{"compound": "Ca4PtO6", "space_group": "R-3c, rhombohedral", "method": "r2SCAN", "volume per atom [Å^3/atom]": 13, "measured": "volume = 12.87 Å³/atom (296 K, diffraction)"}
{"compound": "Cs4SrI6", "space_group": "R-3c", "method": "r2SCAN+rVV10", "volume per atom [Å^3/atom]": 51}
{"compound": "MgZnO2", "space_group": "I-42d", "method": "r2SCAN", "volume per atom [Å^3/atom]": 12}
{"compound": "Bi2InSe4", "space_group": "R-3m, rhombohedral", "method": "r2SCAN+rVV10", "volume per atom [Å^3/atom]": 28}
{"compound": "HfTiO4", "space_group": "P21212", "method": "r2SCAN", "volume per atom [Å^3/atom]": 11}
{"compound": "TaSbO5", "space_group": "C2/c, monoclinic", "method": "r2SCAN", "volume per atom [Å^3/atom]": 12}
{"compound": "TiSnO4", "space_group": "I41md, tetragonal", "method": "r2SCAN", "volume per atom [Å^3/atom]": 11}
{"compound": "β-selenious anhydride", "space_group": "Pmc21, orthorhombic", "method": "r2SCAN+rVV10", "volume per atom [Å^3/atom]": 14, "measured": "SeO2 (P42/mbc): volume = 14.65 Å³/atom (173 K, diffraction)"}
{"compound": "Sr3WN4", "space_group": "Pmn21, orthorhombic", "method": "r2SCAN", "volume per atom [Å^3/atom]": 19}
{"compound": "KAuSe2", "space_group": "P4/mbm, tetragonal", "method": "r2SCAN+rVV10", "volume per atom [Å^3/atom]": 27, "measured": "volume = 27.16 Å³/atom (diffraction)"}
{"compound": "BaCa2P2", "space_group": "P-3m1", "method": "r2SCAN+rVV10", "volume per atom [Å^3/atom]": 31}
{"compound": "CaZrN2", "space_group": "R-3m", "method": "r2SCAN", "volume per atom [Å^3/atom]": 13}
{"compound": "K3GdV2O8", "space_group": "P21/m, monoclinic", "method": "r2SCAN", "volume per atom [Å^3/atom]": 16}
{"compound": "bromide sodalite Na4Al3Si3O12Br", "method": "r2SCAN", "volume per atom [Å^3/atom]": 15, "measured": "volume = 15.48 Å³/atom (293 K, diffraction)"}